DFT results

According to HSE06@PBE, Ge$_{3}$N$_{8}$Si$_{2}$Sn (Pm, no. 6) (under biaxial strain of +1.6% in the (001) plane) has a calculated band gap of 3.48 eV. At the PET-OMat-S (machine-learned potential) level, NiPb$_{3}$Y (Cmmm, no. 65) shows a lowest optical phonon at the zone centre (negative if imaginary) of -44.88 cm⁻¹. At the PBEsol level, Li$_{2}$NbO$_{7}$SrTa (I4mm, no. 107) (uniaxial strain ε = -3% along [001]) shows an energy relative to the unstrained cell of 2.970 meV/atom and a uniaxial stress, positive in tension of -2.348 GPa. At the LDA level, B2NP (P-6m2) shows an elastic constant C44 of 9.81 GPa and a Poisson's ratio (Hill average) of 0.277. According to PBE, alpha-Li$_{3}$N (ε$_{biax}$ = +2% in the (0001) plane, all other strains zero) has a mean distance to the nearest neighbour of 2.036 Å, a shortest distance from Li to its first shell of neighbours of 1.932 Å and a longest distance from Li to its first shell of neighbours of 2.140 Å. At the PET-OMat-S (machine-learned potential) level, FePd3Co3Al (P-4m2) shows a bulk modulus of 143 GPa. At the PET-OMat-S (machine-learned potential) level, Ge$_{2}$HfO$_{8}$Ti (C2/m, no. 12) (under biaxial strain of -2% in the (010) plane) shows an energy relative to the unstrained cell of 9.654 meV/atom and a mean in-plane stress, positive in tension of -7.440 GPa. At the PET-OMat-S (machine-learned potential) level, Cr$_{4}$N$_{5}$Zr (I4/mmm, no. 139) shows a lowest optical phonon at the zone centre (negative if imaginary) of -139.3 cm⁻¹. At the PBE level, GaInTe$_{2}$ (I222, no. 23) (under biaxial strain of -0.8% in the (001) plane) shows a longest distance from Te to its first shell of neighbours of 2.847 Å and a strain normal to the (001) plane of 0.733 %. At the MACE-MPA-0 (machine-learned potential) level, In$_{3}$O$_{6}$Sc (P-3m1, no. 164) shows a shear modulus (Hill average) of 49.91 GPa, a Young's modulus (Hill average) of 134.5 GPa, an elastic constant C11 of 229.9 GPa, an elastic constant C12 of 160.1 GPa, an elastic constant C13 of 92.49 GPa and an elastic constant C33 of 197.3 GPa. According to LDA, Al$_{2}$AsP (R3m, no. 160) (under biaxial strain of -2.4% in the (0001) plane) has an energy relative to the unstrained cell of 14.23 meV/atom and a mean in-plane stress, positive in tension of -4.601 GPa. According to PET-MAD-S 1.6 (machine-learned potential), cubic Laves phase Au$_{2}$Bi has a volume of 21.6 Å³/atom. Experiment gives it a volume of 20.87 Å³/atom (diffraction). According to r2SCAN+rVV10, Fe$_{2}$O$_{6}$Te (P4$_{2}$/mnm, no. 136) (FM state) has a density of states within about 0.4 eV of the Fermi level of 0.286 states/eV per atom, a spin polarisation near the Fermi level of 30.55 % and a largest spin moment on one atom of 2.558 μB. In experiments on Fe2O6Te (P42/mnm), the ordered moment is 4.35 μB (for Fe, 3 K, neutron powder diffraction). According to PET-OMat-S (machine-learned potential), CGe$_{3}$ (P3m1, no. 156) has a bulk modulus of 81 GPa. According to WC, zinc-blende ZnSe (F-43m) (-1% biaxial strain in the (111) plane) has a volume of 22.0 Å³/atom. When unstrained ZnSe (F-43m) is measured, the volume is 22.55 Å³/atom (diffraction). According to PET-OMat-S+D3(BJ) (machine-learned potential), Cd4SnS6 (Cc) has a volume of 24.4 Å³/atom. At the PBE+D3(BJ) level, beta-GaSe shows a hole mass (harmonic mean over directions) of 0.216 m_e. When GaSe (P63/mmc) is measured, the hole mass is 0.2 m_e (hexagonal, along c). According to CHGNet 0.3.0+D3(BJ) (machine-learned potential), NaBH4 (P42/nmc) (started as P-421c) has a volume of 8.5 Å³/atom. According to LDA, SSe$_{3}$Zn$_{4}$ (Pmm2, no. 25) (external pressure of 4 GPa) (remark: doubtful: the average over energy may be far from the value at the Fermi level itself, and can even change the other way) has a density of states within about 0.2 eV of the Fermi level of 0.221 states/eV per atom. At the PET-OMat-S (machine-learned potential) level, Ga$_{2}$Ru$_{3}$Sb$_{2}$ (C2/m, no. 12) shows a formation energy of -0.08 eV/atom. According to HSE06@PBE, a free-standing 2D crystal of SSeW has an electron affinity of 3.29 eV. According to PBEsol, Mo$_{2}$N (R-3m, no. 166) (+1.5% [0001] uniaxial strain, lateral dimensions fixed) has a calculated band gap of 0.00 eV. Experimentally, unstrained Mo2N (phase not stated) has a band gap of 0 eV (a metal, no gap). At the PET-OMat-S (machine-learned potential) level, ZrNbRu2Si2 (Pm) (+2% biaxial strain in the (010) plane) shows an energy relative to the unstrained cell of 9.631 meV/atom and a mean in-plane stress, positive in tension of 4.711 GPa. According to PBEsol, Li4GeCO6 (C2) (at 12 GPa) has a calculated band gap of 4.36 eV.